First-principles data

[r²SCAN] Y2Cu2O5 (yttrium copper oxide) (Pnn2): energy of formation = -2.5 eV/atom; vs experimental value: Y2Cu2O5 (Pna21): formation enthalpy = -2210 kJ/mol (powder, 298.15 K)